Simulation summary

Task: estimate the DFT (r2SCAN) result for monoclinic HfZrSi2O8 (Cm).
Answer: static dielectric constant 18

Task: estimate the DFT-PBEsol result for orthorhombic RbAuSe (Cmcm) (biaxially strained by +1.5% in the (001) plane).
Answer: static dielectric constant 9

Task: estimate the DFT-PBEsol result for cubic SiGe3C4 (P-43m) (-1% uniaxial deformation along [001]).
Answer: static dielectric constant 11

Q: What does DFT-PBE give for InAl7N8 (Pm)?
A: The static dielectric constant is 9.

As measured, PbF2 (Fm-3m) has a static permittivity of 29.3 (cubic, temperature doubtful, printed as about 20 K).
Q: What does DFT-PBE give for fluorite-type PbF2?
A: The static dielectric constant is 35.

Q: What does PBE+D3(BJ) give for trigonal Mo2SSe3 (P3m1) (biaxially strained by -0.75% in the (0001) plane) (remark: doubtful)?
A: The static dielectric constant is 14.

Q: What does DFT-PBEsol give for tetragonal Cs2ClBr (P4/mmm) (biaxially strained by -1.5% in the (001) plane)?
A: The static dielectric constant is 8.

Q: What does DFT-PBE give for tetragonal LiBeAs (P4/nmm) (biaxially strained by +0.75% in the (110) plane)?
A: The static dielectric constant is 16.

Experimentally, C (Fd-3m) has a static permittivity of 5.7 (cubic).
Task: estimate the PBEsol+D3(BJ) result for C (Fd-3m).
Answer: static dielectric constant 6

Measurements on ZrO2 (P42/nmc) find a static permittivity of 26 (tetragonal, ceramic, 298 K, at 100 kHz).
Task: estimate the DFT-PBEsol result for t-ZrO2.
Answer: static dielectric constant 50

Task: estimate the DFT-PBEsol result for rhombohedral ScInN2 (R-3m) (biaxially strained by -1.6% in the (0001) plane).
Answer: static dielectric constant 38

Q: What does DFT-PBE give for tetragonal Pb2HfTiO6 (P4mm)?
A: The static dielectric constant is 106.

Experiment gives unstrained AlSb (F-43m) a static permittivity of 12.04.
Q: What does DFT-PBEsol give for cubic AlSb (F-43m) (-3% uniaxial deformation along [001])?
A: The static dielectric constant is 13.

Q: What does DFT-PBEsol give for trigonal Mg3As2 (biaxially strained by +1% in the (10-10) plane) (remark: doubtful)?
A: The static dielectric constant is 25.

In experiments on unstrained CaO (Fm-3m), the static permittivity is 11.1 (infrared dielectric response).
Q: What does r2SCAN+D3(BJ)-ATM give for rock-salt CaO (Fm-3m) (+3% biaxial strain in the (001) plane, other dimensions held)?
A: The static dielectric constant is 17.

Q: What does DFT-PBEsol give for Mg2ZnO3 (Immm) (-0.8% biaxial strain in the (010) plane)?
A: The static dielectric constant is 13.

Q: What does DFT-PBEsol give for orthorhombic LiMgN (biaxially strained by -3% in the (100) plane)?
A: The static dielectric constant is 11.

When unstrained MgO (halite, Fm-3m) is measured, the static permittivity is 9.7.
Task: estimate the DFT-PBE result for h-MgO (+0.75% uniaxial deformation along [0001]).
Answer: static dielectric constant 8

Task: estimate the DFT (r2SCAN) result for hexagonal LaH2F (P6/mmm) (uniaxial strain ∥ [11-20]: -3%, transverse dimensions constant).
Answer: static dielectric constant 14

Task: estimate the DFT-PBE result for orthorhombic GeSiO4 (Cmmm) (-1.2% uniaxial deformation along [100]).
Answer: static dielectric constant 13

In experiments on CaF2 (Fm-3m), the static permittivity is 6.7 (fluorite, 293 K).
Q: What does DFT-PBEsol give for α-CaF2?
A: The static dielectric constant is 8.

Q: What does DFT-PBEsol give for rhombohedral RbAsF6 (R-3)?
A: The static dielectric constant is 6.

Task: estimate the DFT-PBE result for AlGa3O6 (R3) (+3% biaxial strain in the (0001) plane).
Answer: static dielectric constant 17

Task: estimate the DFT-PBEsol result for trigonal InAl2P3 (P3m1) (biaxially strained by -3.6% in the (0001) plane).
Answer: static dielectric constant 11

Q: What does DFT (LDA) give for tetragonal CaFCl (P4/nmm)?
A: The static dielectric constant is 9.

Q: What does DFT-PBEsol give for GeSi5N8 (I-4) (at 8 GPa)?
A: The static dielectric constant is 10.

Q: What does DFT-PBEsol give for trigonal Ga2AlP3 (P3m1)?
A: The static dielectric constant is 12.

Task: estimate the PBE+D3(BJ) result for orthorhombic BeZnSeTe (Pmm2) ((100) plane strained biaxially by +3.6%, remaining dimensions unchanged) (remark: doubtful).
Answer: static dielectric constant 15

In experiments on unstrained PbTiO3 (perovskite, P4mm), the static permittivity is 200 (approximate value).
Task: estimate the DFT-PBEsol result for macedonite (PbTiO3) ((001) plane strained biaxially by +1.6%, remaining dimensions unchanged).
Answer: static dielectric constant 100

Q: What does DFT-PBEsol give for rhombohedral PbSi5N8 (R-3m) (biaxially strained by +3% in the (0001) plane) (remark: doubtful)?
A: The static dielectric constant is 18.

Measurements on LuAlO3 (hexagonal) find a static permittivity of 10 (film, accumulation capacitance).
Task: estimate the DFT-PBEsol result for hexagonal LuAlO3 (P6_3/mmc).
Answer: static dielectric constant 16

Q: What does DFT-PBEsol give for wurtzite BAs (P63mc) (-1.2% biaxial strain in the (0001) plane)?
A: The static dielectric constant is 10.